revTPSS gives hexagonal Pd2Ge (space group #189) a volume of 14.6 Å³ per atom.
DFT (PBE) gives orthorhombic VAu2 (space group #63) a volume of 16.8 Å³ per atom. When it is measured, the volume is 15.93 Å³/atom (diffraction).